Simulation summary

We ran r²SCAN+rVV10 on tetragonal PrZnSbO (P4/nmm, no. 129) and found that its volume is 21 Å³/atom.
We ran r²SCAN+rVV10 on orthorhombic arsenic(V) sulfide (Fdd2, no. 43) and found that its volume is 27 Å³/atom.
When Hf2Se (P63/mmc) is calculated with optB86b-vdW, the volume is 21 Å³/atom.
We ran r²SCAN+rVV10 on orthorhombic Tm3S4 (thulium sulfide) (Cmmm, no. 65) and found that its volume is 22 Å³/atom.
Experimentally, CuInO2 (R-3m) has a volume of 13.60 Å³/atom (diffraction). We ran r²SCAN on delafossite copper indium oxide and found that its volume is 14 Å³/atom.
We ran r²SCAN on orthorhombic Mn-Pd-Cu compound Mn2Pd5Cu (Cmmm, no. 65) and found that its volume is 14 Å³/atom.
When trigonal Ba2Bi2Te5 (barium bismuth telluride) (P-3m1, no. 164) is calculated with vdW-DF-cx, the volume is 37 Å³/atom.
We ran r²SCAN+U on LiNi4O5 (I4/m) and found that its volume is 9 Å³/atom.